Computed values

Within PBEsol, Hf2N2O (space group Cm) (+4.5% shear strain between [010] and [100]) is found to have an electron effective mass of 1.14 electron masses.
CaCu5-type SrCu5 ((0001) biaxial strain, ε = +3%) was studied in PBE, where its volume equals 17 Å³ per atom. When unstrained SrCu5 (P6/mmm) is measured, the volume is 16.21 Å³/atom (diffraction).
Within MACE-MPA-0 (machine-learned potential), CdHfSi2O7 (space group C2) is found to have a shear modulus (Hill average) of 55.55 GPa and a Young's modulus (Hill average) of 147.6 GPa.
Ta (space group Im-3m) was studied in RPBE, where its density of states within about 0.2 eV of the Fermi level equals 1.360 states/eV per atom, its mean Fermi velocity equals 5.787 10⁵ m/s, its shear modulus (Hill average) equals 68.56 GPa, its Young's modulus (Hill average) equals 184.2 GPa, its elastic constant C11 equals 268.7 GPa and its elastic constant C12 equals 159.1 GPa. When Ta (Im-3m) is measured, the shear modulus is 66.4 GPa, the Young's modulus is 189 GPa (bcc), the C11 is 263.9 GPa (bcc, single crystal) and the C12 is 157 GPa (cubic, single crystal, 298 K, adiabatic).
Within PBE0@PBE, 14H-SiC (space group P3m1) (-0.75% biaxial strain in the (10-10) plane) is found to have a calculated smallest direct gap of 4.597 eV. Experimentally, unstrained SiC (3C, F-43m) has a smallest direct gap of 6.0 eV (298 K).
Within PBEsol, F6 Rb1 Sb1 (space group R-3, No. 148) ((10-10) biaxial strain, ε = +2.4%) is found to have a lattice constant c of 7.927 Å, a density of 3.894 g/cm³, a mean distance to the nearest neighbour of 2.034 Å, a shortest distance from Sb to its first shell of neighbours of 1.909 Å, a longest distance from Sb to its first shell of neighbours of 1.911 Å and a strain normal to the (10-10) plane of -0.961 %. As measured, unstrained F6 Rb1 Sb1 (R-3) has c = 7.861 Å (single crystal, single-crystal X-ray diffraction).
C7 Si6 Sn1 (space group R3m, No. 160) (uniaxial [0001] strain of -2.25%) was studied in PET-MAD-S 1.6+D3(BJ) (machine-learned potential), where its energy relative to the unstrained cell equals 8.543 meV/atom and its uniaxial stress, positive in tension equals -11.14 GPa.
Within MACE-MPA-0 (machine-learned potential), CaTaO3 (space group Pm-3m) is found to have a lowest optical phonon at the zone centre (negative if imaginary) of -125.2 cm⁻¹.
Ir2 Ru1 (space group Amm2, No. 38) was studied in PBEsol, where its calculated band gap equals 0.0 eV.
Within PBE, Co2 Ga1 Mg3 (space group Fd-3m, No. 227) is found to have a magnetic moment of 0.0 μB per atom.
Within PBEsol, Lu1 O6 Y3 (space group R3, No. 146) ((0001) biaxial strain, ε_∥ = +3.6%, ε_⊥ = 0) is found to have an electron effective mass of 0.42 electron masses.
Heusler MnCo2Ge (at the lattice parameters of MnCo2Si) was studied in PBEsol, where its density of states within about 0.2 eV of the Fermi level equals 0.307 states/eV per atom, its mean Fermi velocity equals 5.151 10⁵ m/s, its spin polarisation near the Fermi level equals 94.81 %, its shear modulus (Hill average) equals 121.8 GPa, its Young's modulus (Hill average) equals 320.1 GPa and its elastic constant C11 equals 383.0 GPa.
Ge3 N8 Sn3 (space group Pm, No. 6) was studied in WC, where its formation energy equals 0.0 eV per atom.
Within WC, Cu2ScGaO4 (space group P312) is found to have a hole mass (harmonic mean over directions) of 2.994 m_e.
Within PBEsol, Al2 Ga1 N4 Sc1 (space group Pm, No. 6) (uniaxial [010] strain of +2.25%) is found to have a static dielectric constant of 11.
Within LDA, SrLa (space group P-6m2) is found to have a formation energy of 0.2 eV per atom.